{"compound": "CuCo2AlO4", "space_group": "C2/m", "system": "+0.75% biaxial strain in the (001) plane", "method": "GGA-PBEsol", "lattice parameter along the a axis [Å]": 11.59, "unit cell dimension b [Å]": 2.858, "c-axis lattice parameter [Å]": 4.855, "mass density [g/cm3]": 5.690, "average nearest-neighbor distance ⟨d_NN⟩ [Å]": 1.882, "distance from aluminum to the closest atom in its first coordination shell [Å]": 1.873}
{"compound": "NaFeAs", "space_group": "No. 129", "system": "-1% isotropic strain within the (001) plane", "lab value": "unstrained NaFeAs (P4/nmm): a = 3.955, c = 7.052 Å (298 K, powder X-ray diffraction)", "method": "GGA-PBE", "lattice parameter along the a axis [Å]": 3.915, "c-axis lattice parameter [Å]": 7.048, "mass density [g/cm3]": 4.727, "average nearest-neighbor distance ⟨d_NN⟩ [Å]": 2.584, "distance from sodium to the closest atom in its first coordination shell [Å]": 2.979, "longest Na–neighbour distance in the first coordination sphere [Å]": 3.218}
{"compound": "hexagonal BN", "system": "under uniaxial strain of +1% in the [112̄0] direction", "lab value": "unstrained BN (hexagonal, P63/mmc): density = 2.27 g/cm³ (theoretical density); unstrained BN (hexagonal, graphite-like (B12), P63/mmc): a = 2.51, c = 6.69 Å", "method": "rev-vdW-DF2", "lattice parameter along the a axis [Å]": 2.515, "c-axis lattice parameter [Å]": 6.572, "mass density [g/cm3]": 2.276, "average nearest-neighbor distance ⟨d_NN⟩ [Å]": 1.451, "distance from boron to the closest atom in its first coordination shell [Å]": 1.451, "longest B–neighbour distance in the first coordination sphere [Å]": 1.459}
{"compound": "InAlPAs", "space_group": "No. 160", "method": "r²SCAN", "lattice parameter along the a axis [Å]": 4.090, "c-axis lattice parameter [Å]": 40.23, "mass density [g/cm3]": 4.234, "average nearest-neighbor distance ⟨d_NN⟩ [Å]": 2.466}
{"compound": "Sr₂ZrTiO₆", "space_group": "No. 87", "method": "GGA-PBE", "lattice parameter along the a axis [Å]": 5.682, "c-axis lattice parameter [Å]": 8.157, "mass density [g/cm3]": 5.175, "average nearest-neighbor distance ⟨d_NN⟩ [Å]": 2.122}
{"compound": "SnGe₂Se₃", "space_group": "No. 164", "system": "+2% isotropic strain within the (0001) plane", "method": "GGA-PBEsol", "lattice parameter along the a axis [Å]": 4.099, "c-axis lattice parameter [Å]": 9.705, "mass density [g/cm3]": 5.888, "average nearest-neighbor distance ⟨d_NN⟩ [Å]": 2.845, "distance from tin to the closest atom in its first coordination shell [Å]": 2.959, "longest Sn–neighbour distance in the first coordination sphere [Å]": 2.959}
{"compound": "Hf₃GeO₈", "space_group": "No. 65", "system": "P = 3 GPa", "method": "r²SCAN", "lattice parameter along the a axis [Å]": 7.024, "unit cell dimension b [Å]": 9.919, "c-axis lattice parameter [Å]": 3.495, "mass density [g/cm3]": 10.04, "average nearest-neighbor distance ⟨d_NN⟩ [Å]": 2.113, "distance from oxygen to the closest atom in its first coordination shell [Å]": 2.086}
{"compound": "AgTlSe", "space_group": "Pnma", "lab value": "a = 7.476, b = 4.638, c = 8.69 Å (diffraction, on the paper's own axes), density = 8.93 g/cm³ (TiNiSi type, X-ray diffraction)", "method": "GGA-PBE", "lattice parameter along the a axis [Å]": 8.484, "unit cell dimension b [Å]": 4.692, "c-axis lattice parameter [Å]": 7.659, "mass density [g/cm3]": 8.524, "average nearest-neighbor distance ⟨d_NN⟩ [Å]": 2.890}